EuYSi4N7 (P63mc): calculated and measured properties

Lattice constant a
- calculated, PBE+U: 6.05 Å
- experiment: 6.012 Å (powder X-ray diffraction)

Lattice constant c
- calculated, PBE+U: 9.877 Å
- experiment: 9.787 Å (powder X-ray diffraction)